Rb4V6O12(TeO6)(TeO3)2 (R-3c): calculated and measured properties

### Volume
| source | value | notes |
|---|---|---|
| DFT-r2SCAN | 16.46 Å³/atom | calculated |
| lab | 16.25 Å³/atom | 296 K, diffraction |